First-principles data

Th3P4-type trizirconium tetranitride was studied in PET-MAD-S 1.6 (machine-learned potential), where its average volume per atom equals 11.2 A^3/atom. When it is measured, the volume is 10.94 Å³/atom (diffraction).

Within HSE12s, the (001) YIrSn surface (space group Pnma, no. 62) (8.0 Å thick layer) (remark: doubtful) is found to have a density of states within about 0.2 eV of the Fermi energy of 0.507 states/eV per atom.